When monoclinic cupric fluoride in No. 14 is calculated with r2SCAN+rVV10, the average volume per atom is 11.3 Å^3/atom. Experimentally, it has a volume of 11.45 Å³/atom (diffraction).
When Tl3AsS4 fangite is calculated with vdW-DF3-opt2, the average volume per atom is 27.4 Å^3/atom. In the lab, it shows a volume of 27.39 Å³/atom (diffraction).
When Heusler Pd2ZrAl in Fm-3m is calculated with r2SCANh, the average volume per atom is 16.5 Å^3/atom.
When cesium tetrachlorocuprate(II) in No. 62 is calculated with revPBE+D3, the average volume per atom is 34.0 Å^3/atom. When Cs2CuCl4 (Pnma) is measured, the volume is 32.85 Å³/atom (diffraction).
When A15 V3Ir is calculated with OFR2, the average volume per atom is 13.3 Å^3/atom. As measured, V3Ir (Pm-3n) has a volume of 13.70 Å³/atom (diffraction).
When barium titanium germanate in No. 35 is calculated with r2SCAN+D4, the average volume per atom is 15.7 Å^3/atom. When it is measured, the volume is 15.61 Å³/atom (diffraction).
We ran r2SCANh on 6H-Ba3ZnSb2O9 and found that its average volume per atom is 14.3 Å^3/atom. As measured, Ba3ZnSb2O9 (P63/mmc) has a volume of 14.29 Å³/atom (diffraction).
We ran PET-OMATPES (a learned potential that was trained on r2SCAN), at its own relaxed structure and not DFT's on B2 nickel titanium in No. 221 and found that its average volume per atom is 13.3 Å^3/atom. In the lab, TiNi (P21/m) shows a volume of 13.68 Å³/atom (diffraction).
When cotunnite-type SnCl2 in Pnma is calculated with DFT-PBEsol, the average volume per atom is 25.6 Å^3/atom. In experiments on it, the volume is 26.49 Å³/atom (diffraction).
We ran RPBE on YAuGe (yttrium gold germanide) in No. 186 and found that its average volume per atom is 21.8 Å^3/atom. When it is measured, the volume is 20.52 Å³/atom (diffraction).
We ran hybrid DFT (HSE06) on Na3As-type sodium antimonide and found that its average volume per atom is 29.3 Å^3/atom. Experiment gives Na3Sb (P63/mmc) a volume of 29.48 Å³/atom (diffraction).
We ran SCAN on zinc-blende cadmium telluride in No. 216 and found that its average volume per atom is 34.8 Å^3/atom. In experiments on CdTe (F-43m), the volume is 34.01 Å³/atom (diffraction).